DD-r2SCANH gives Ga2 N3 Sc1 [No. 36] a calculated band gap of 4.1 eV.
HSE06 predicts that MgCu2SiS2TeSe [P1] has a calculated band gap of 2.1 eV.
HSE06 gives Cu1 La1 Y1 [No. 63] a calculated band gap of 0.0 eV.
In the lab, GaAlO3 (alloy, R-3c) shows a band gap of 6.45 eV (film, XPS energy-loss onset). HSE06+D3(BJ) predicts that GaAlO3 [R3m] (at 0.5 GPa) has a calculated band gap of 3.7 eV.